* TaVS5 in Pm, under 3 GPa: DFT (PBE) volume 20.1 Å³ per atom
* Ni3Au3Sn2 in R-3m, under biaxial strain of -1.5% in the (11-20) plane: PET-OMat-S (machine-learned potential) volume 16.5 Å³ per atom
* Y2CoTiO6 in P21/c: PBE+U volume 11.6 Å³ per atom
* Cr4Fe2C in Fd-3m: DFT (PBE) volume 10.6 Å³ per atom
* VW4Ge3Si7 in Cm, under biaxial strain of -1.2% in the (100) plane: PET-OMat-S (machine-learned potential) volume 13.8 Å³ per atom
* Cd5ZnS5Se in P2, uniaxial [001] strain of -3%: DFT (PBEsol) volume 24.1 Å³ per atom
* GeSi2O6 in C2: rigid-ion Morse (force field) volume 13.7 Å³ per atom
* HgCd2S2Se in P3m1: DFT (PBE) volume 27.7 Å³ per atom
* wurtzite GaAs in P63mc, -0.75% uniaxial strain along [0001]: PW91 volume 23.6 Å³ per atom [observed: unstrained GaAs (F-43m): volume 22.59 Å³/atom (diffraction)]
* KFe2As2 in I4/mmm: MACE-MPA-0 (machine-learned potential) volume 20.0 Å³ per atom
* TaNbN2 in P-6: DFT (PBEsol) volume 11.2 Å³ per atom
* Cs2PbGeI6 in P4/mmm: PET-OMat-S (machine-learned potential) volume 48.1 Å³ per atom
* YZn in Fm-3m: DFT-LDA volume 23.7 Å³ per atom [observed: YZn (Pm-3m): volume 22.90 Å³/atom (diffraction)]
* Cu2Sc3GaO8 in R-3m, under biaxial strain of +3% in the (11-20) plane: DFT (PBE) volume 12.2 Å³ per atom
* Mo4S5Se3 in Pm, Pm ordered phase, 55% dissimilar pairs: DFT-LDA volume 18.0 Å³ per atom
* PtRu3SiGe3 in Pm: DFT-LDA volume 14.4 Å³ per atom
* In6AsSb5 in Pm: DFT (PBEsol) volume 33.5 Å³ per atom
* CuAlO2 in Pna21, under biaxial strain of +3% in the (010) plane: rigid-ion Morse (force field) (remark: doubtful: it relaxed to a cell whose proportions differ from the given one's by over 8%) volume 9.5 Å³ per atom [observed: unstrained CuAlO2 (R-3m): volume 10.04 Å³/atom (diffraction)]
* SnSi2CGe2 in I-4m2, +1.6% biaxial strain in the (001) plane: DFT (PBEsol) volume 19.2 Å³ per atom
* FeMn2Pt in Pmmm: DFT (PBEsol) (remark: not the ground state; doubtful) volume 11.7 Å³ per atom
* MgZn3B in P6/mmm, under 6 GPa: DFT (PBE) volume 13.7 Å³ per atom
* IrGa3 in P42/mnm: DFT (PBEsol) volume 17.5 Å³ per atom
* B2 CoAl: DFT (PBEsol) volume 11.3 Å³ per atom
* Ag4Cu5Sn2Sb in Cm: r2SCAN meta-GGA volume 16.5 Å³ per atom